compound	symmetry	case	experiment	functional	remark	calculated band gap [eV]
yttrium indium nitride (YIn2N3)	Immm	-	-	DFT (PBE)	-	0.3
K2SiO3	C2/c	constrained to the K2CO3 lattice	-	HSEsol	-	4.3
β-Ge3N4	-	-	-	HSE06@PBE	-	3.6
fluorite-type SiO2	-	-	SiO2 (P3121): band gap 8.6 eV (XPS valence edge plus core-level electron energy loss onset)	DFT (PBEsol)	-	1.9
ordered BaZr0.5Hf0.5O3	P4/mmm	-	-	DFT (PBEsol)	-	3.2
TaCr2	P63/mmc	at 5 GPa	-	vdW-DF-cx	-	0.0
Mn2FeCo	P4/mmm	-	-	revPBE	-	0.0
yttrium cadmium sulfide (Y2CdS4)	Fd-3m	pressurized to 1.5 GPa	-	HSE06@PBE	-	2.1
Janus SnSSe	-	-	SnSSe (alloy, P-3m1): band gap 1.59 eV (nanostructure, diffuse reflectance)	hybrid DFT (HSE06)	-	1.4
tin zinc hafnium oxide (SnZn3Hf4O12)	Im-3	-	-	DFT (LDA)	-	3.6
hexagonal InN	-	-	band gap 0.69 eV (wurtzite, 298 K)	hybrid DFT (HSE06)	-	0.6
calcium zirconium oxide (CaZrO3)	P3m1	-	-	HSE06@PBE	-	5.5
ordered In0.25Ga0.75As	P3m1	-	In0.25Ga0.75As (alloy, F-43m): band gap 1.18 eV (film, strained on GaAs, optical measurement)	WC	-	0.0
Mg5Zn2O7	C2/m	-	-	HSE06@PBE	-	4.9
RbSrLaTeO6	F-43m	+1.6% (111) biaxial strain	-	HSE06@PBE	doubtful: the cells may differ in a second way, such as a distortion that only some of them made, so their differences needn't come from the stated change	4.7
MgGaAlO4	Imma	-2.4% uniaxial strain along [100]	-	DFT (r2SCAN)	-	4.8
scandium niobium oxide (ScNbO4)	P-4m2	pressurized to 10 GPa	ScNbO4 (monoclinic wolframite-type, P2/c) at ambient pressure: band gap 4.8 eV (powder, UV-vis diffuse reflectance)	DFT (PBEsol)	-	1.8
Li2SbVO6	R-3	-	-	DFT (LDA)	-	1.8
MgCd2S2Se	P3m1	-2.4% (11-20) biaxial strain, out-of-plane dimension fixed	-	HSE06@PBE	-	2.1
Ir-Al compound IrAl2	P4/mmm	uniaxial [110] strain of +1.5%, laterally clamped	-	DFT (PBEsol)	-	0.0
ordered In0.5Al0.5P0.5As0.5	R3m	-	-	PBE+D3(BJ)	-	1.0
GeBiInTe4	I-4m2	-	-	revPBE	-	0.0
defect chalcopyrite HgGa2S4	I-4	-1% uniaxial strain along [001]	unstrained HgGa2S4 (I-4): band gap 2.84 eV (single crystal, photoelectric measurements)	PBE+D3(BJ)	-	1.8
molybdenum platinum telluride (MoPtTe4)	P2/m	-	-	DFT (LDA)	-	0.0
WMoSi4	C2/m	+0.75% biaxial strain in the (001) plane	-	DFT (PBE)	-	0.0
orthorhombic MgGeN2	-	+1% axial strain in the [010] direction	MgGeN2 (Pna21): band gap 4.28 eV (film, optical transmittance)	HSE06@PBE	-	4.0
CsAsF6	R-3	-	-	DFT (LDA)	-	5.5
Cs2BaSnI6	P4/m	-	-	DFT (PBEsol)	-	1.5
zirconium molybdenum nitride (ZrMo3N4)	P-3m1	-	-	AM05	-	0.0
GeS	R3m	-	GeS (Pnma): band gap 1.65 eV	DFT (PBEsol)	-	0.3
ordered CuGa0.5Al0.5O2	P-3m1	+2% (0001) biaxial strain	unstrained CuGa0.5Al0.5O2 (alloy, R-3m): band gap 2.84 eV (optical absorption)	GW (G0W0 from PBE)	-	2.3
K2Zn3P2Cl2	Ima2	-	-	PBE0@PBE	-	3.7